{"formula": "tetragonal La-Pd-Al compound LaPd2Al2", "sg": "P4/nmm", "xc": "PET-OMAD-S (machine-learned potential)", "volume [Å3/atom]": 19.2}
{"formula": "trigonal strontium zinc aluminum silicide (SrZnAlSi2)", "sg": "P3m1", "xc": "PBE+D3", "electronic DOS in a window of about ±0.2 eV centered on the Fermi energy [states/eV per atom]": 0.373}
{"formula": "tetragonal BSbO4", "sg": "I-4", "case": "(100) face, 12.0 Å thick film", "xc": "DFT (PBEsol)", "surface energy γ [J/m^2]": 1.13}
{"formula": "cubic Ti-Pt-Al compound Ti6Pt7Al16", "sg": "Fm-3m", "case": "aluminum-site tin (Sn(Al)) (12-fold site), 1-in-16 replacement", "xc": "DFT (PBE)", "substitutional energy [eV]": 1.67}
{"formula": "In-Bi compound InBi", "case": "film, in (100) orientation,, thickness ≈ 12 Å, P substituted for the outermost Bi", "xc": "DFT-LDA", "work function Φ [eV]": 4.51}
{"formula": "hexagonal zirconium titanium nitride (ZrTiN2)", "sg": "P-6m2", "case": "zirconium-site tantalum (Ta(Zr)), with 25% tantalum", "xc": "DFT (PBEsol)", "electronic DOS in a window of about ±0.4 eV centered on the Fermi energy [states/eV per atom]": 0.354}
{"formula": "tetragonal Ti-Al compound TiAl", "sg": "P4/nmm", "case": "(100) face, 8.4 Å thick film", "xc": "DFT-LDA", "electronic DOS in a window of about ±0.2 eV centered on the Fermi energy [states/eV per atom]": 1.003}
{"formula": "rhombohedral Ga2CS", "sg": "R3m", "case": "sulfur-site arsenic (As(S)), 1-in-7 replacement", "xc": "DFT-LDA", "remark": "doubtful: it includes the strain energy of another functional's geometry", "substitutional energy [eV]": 1.81}
{"formula": "cubic cesium lithium indium chloride (Cs2LiInCl6)", "sg": "Fm-3m", "case": "neutral cesium vacancy defect (v(Cs)), supercell size: 30 atoms", "xc": "PBE+D3(BJ)", "remark": "doubtful", "net μ_spin per cell [μB]": 0.000, "maximum spin magnetic moment on a single atom [μB]": 0.000}
{"formula": "rhombohedral indium vanadium oxide (InVO3)", "sg": "R3c", "xc": "DFT (PBEsol)", "electronic DOS in a window of about ±0.4 eV centered on the Fermi energy [states/eV per atom]": 0.516, "spin polarisation near the Fermi level [%]": 95.64, "maximum spin magnetic moment on a single atom [μB]": 1.793}
{"formula": "hexagonal Au-In-Ga compound Au2InGa2", "sg": "P6_3/mmc", "case": "neutral gold on the gallium site (Au(Ga)), supercell size: 30 atoms", "xc": "r2SCAN meta-GGA", "avg. 1NN radial relaxation around the defect (+ outward, − inward) [Å]": 0.165, "maximum change in position of a host atom [Å]": 0.197}
{"formula": "CaGa2C2", "sg": "P2/m", "case": "(110) surface, 10.2 Å film", "xc": "DFT (PBE)", "surface energy γ [J/m^2]": -0.12}
{"formula": "α′-Ag3In", "sg": "Pm-3m", "case": "(111) face, 9.8 Å thick film", "xc": "PW91", "electronic DOS in a window of about ±0.2 eV centered on the Fermi energy [states/eV per atom]": 0.416}
{"formula": "Al3InN4", "sg": "Pm-3m", "xc": "DFT-LDA", "theoretical largest energy gap near the Fermi level [eV]": 1.956, "theoretical E_gap (HOMO-LUMO) [eV]": 1.956}
{"formula": "C15 HfV2", "sg": "Fd-3m", "case": "vanadium-site tungsten (W(V)), 1-in-16 replacement", "xc": "AM05", "remark": "doubtful", "electronic DOS in a window of about ±0.4 eV centered on the Fermi energy [states/eV per atom]": 1.763}
{"formula": "trigonal In2PSb", "sg": "P3m1", "case": "neutral phosphorus on the indium site (P(In)) (next to 1 P and 3 Sb), 36-atom supercell, referenced to the pure elements", "xc": "r2SCAN meta-GGA", "E_f [eV]": 1.91}
{"formula": "2H-ZnSe", "case": "(10-10) face, 6.9 Å thick film", "xc": "HSE06@PBE", "E_vac − E_VBM [eV]": 6.33, "measured": "ZnSe (F-43m): ionisation energy = 6.7 eV (approximate)"}
{"formula": "trigonal MoSeS", "sg": "P-3m1", "xc": "DFT-LDA", "theoretical largest energy gap near the Fermi level [eV]": 0.571, "theoretical E_gap (HOMO-LUMO) [eV]": 0.571, "measured": "MoSeS (Janus 1H monolayer, P3m1): optical gap = 1.75 eV (monolayer, 77 K, photoluminescence)"}
{"formula": "monoclinic Ta-W compound TaW6", "sg": "C2/m", "xc": "PET-MAD-S 1.6 (machine-learned potential)", "compression modulus [GPa]": 220}
{"formula": "orthorhombic cobalt nickel palladium silicide (CoNiPd2Si8)", "sg": "Pmmm", "xc": "SevenNet-0 (machine-learned potential)", "ΔE_f [eV atom⁻¹]": -0.35}
{"formula": "orthorhombic Ge5Si", "sg": "Imm2", "case": "(010) face, 12.1 Å layer with hydrogen surface passivation", "xc": "HSE06@PBE", "theoretical band gap E_g [eV]": 1.24}
{"formula": "trigonal Tl4GeSnF12", "sg": "P-3m1", "case": "neutral fluorine vacancy defect (v(F)) (next to 1 Sn), supercell size: 36 atoms", "xc": "DFT-LDA", "net μ_spin per cell [μB]": 1}
{"formula": "monoclinic Co2Ni2GeSi3", "sg": "Pm", "xc": "GFN1-xTB (tight binding)", "Debye temperature derived from elastic moduli [K]": 417.5}
{"formula": "GeTe", "case": "film, in (11-20) orientation,, thickness ≈ 8 Å, Cd substituted for the outermost Ge", "xc": "DFT-LDA", "theoretical band gap E_g [eV]": 0.59}